- rhombohedral As2SeTe2 [R-3m]: PBE+D3(BJ) bulk modulus 44 GPa
- cubic Li2PtGa [F-43m]: GGA-PBEsol density of states within about 0.2 eV of the Fermi level 0.337 states/eV per atom, mean Fermi velocity 8.682 10⁵ m/s
- CaF2-type CoSi2, under biaxial strain of -1.5% in the (110) plane: PET-MAD-S 1.6 (machine-learned potential) lowest optical phonon at the zone centre (negative if imaginary) 306.0 cm⁻¹
- TaTi3Si4 [Pmmm], +1.6% biaxial strain in the (001) plane: r²SCAN longest distance from Ti to its first shell of neighbours 2.923 Å, strain normal to the (001) plane -1.525 %
- orthorhombic WTiC [Pna2_1]: PET-OMat-S (machine-learned potential) (remark: without LO-TO splitting) highest zone-center phonon frequency 716 cm⁻¹
- HfSSe, ultrathin sheet, +2.25% in-plane biaxial strain: LDA mean distance to the nearest neighbour 2.568 Å, height between the outermost atoms 2.919 Å, shortest distance from Hf to its first shell of neighbours 2.523 Å, longest distance from Hf to its first shell of neighbours 2.657 Å
- cubic LiMgPtSn [F-43m]: GGA-PBEsol bulk modulus 98 GPa
- Mo4Se7S, ultrathin sheet: GGA-PBEsol (remark: doubtful) ionization potential 5.3 eV
- TaNbC2 [Imma]: LDA formation energy -0.7 eV per atom
- trigonal NbMoS2Se2 [P3m1], under biaxial strain of -0.8% in the (0001) plane: PBE+D3(BJ) strain normal to the (0001) plane 0.259 %
- cubic NbFeCoSi [F-43m]: GGA-PBEsol volume 12 Å³ per atom
- rhombohedral Cd2SeTe [R-3m]: PET-OMAD-S (machine-learned potential) volume 25 Å³ per atom
- half-Heusler LiZnAs [F-43m]: GGA-PBE hole mass (harmonic mean over directions) 0.102 m_e, shear modulus (Hill average) 40.50 GPa, Young's modulus (Hill average) 97.30 GPa, elastic constant C11 101.0 GPa, elastic constant C12 30.87 GPa
- hexagonal NaLiS2 [P6_3/mmc], +2.25% biaxial strain in (0001), no Poisson relaxation: LDA mean electron effective mass 0.37 electron masses
- trigonal Ti3GeO8 [P3m1], under biaxial strain of -1% in the (11-20) plane: GGA-PBEsol volume 23 Å³ per atom
- orthorhombic HfSnS4 [Imma], under biaxial strain of -1.5% in the (010) plane: AM05 (remark: doubtful: the gap is so narrow that the bands may be crossed or inverted) calculated smallest direct gap 0.135 eV
- SiGe [Pmma], -2.4% biaxial strain in the (100) plane: Tersoff (force field) lowest optical phonon at the zone centre (negative if imaginary) 179.0 cm⁻¹
- cubic SnMg [Fm-3m]: optB86b-vdW density of states within about 0.2 eV of the Fermi level 0.618 states/eV per atom, mean Fermi velocity 9.667 10⁵ m/s
- HfZrAs2I2, ultrathin sheet: PBE0@PBE calculated smallest direct gap 2.197 eV
- tetragonal ScCu4Al8 [I4/mmm]: rSCAN density of states within about 0.4 eV of the Fermi level 0.257 states/eV per atom
- Mo2S3Se [P21/m], +1.5% uniaxial strain along [010]: PBE0@PBE calculated band gap 1.8 eV [expt.: Mo2S3Se (alloy, P63/mmc): optical gap 1.79 eV (1 layer, photoluminescence)]
- tetragonal NbO2 [P4_2/mnm], with the lattice vectors of TiO2: GGA-PBEsol density of states within about 0.2 eV of the Fermi level 0.598 states/eV per atom
- tetragonal NdMn4Al8 [I4/mmm]: GGA-PBE formation energy -0.3 eV per atom
- cubic Ni7Au [Fm-3m], with the lattice vectors of CuNi7: GGA-PBEsol elastic constant C44 165.2 GPa, largest spin moment on one atom 0.687 μB, Poisson's ratio (Hill average) 0.334, longitudinal speed of sound in a polycrystal 6.202 km/s, transverse speed of sound in a polycrystal 3.093 km/s, elastic Debye temperature 472.3 K